Computed values

BiOF (space group Fddd) by HSE06@PBE → theoretical band gap 4.23 eV [experimental value: BiOF (P4/nmm): optical gap 3.67 eV (from a Tauc plot for an indirect gap, at an unstated temperature, by diffuse reflectance, on a powder)]
CuFe (space group R-3m, no. 166) by LAK → theoretical band gap 0.00 eV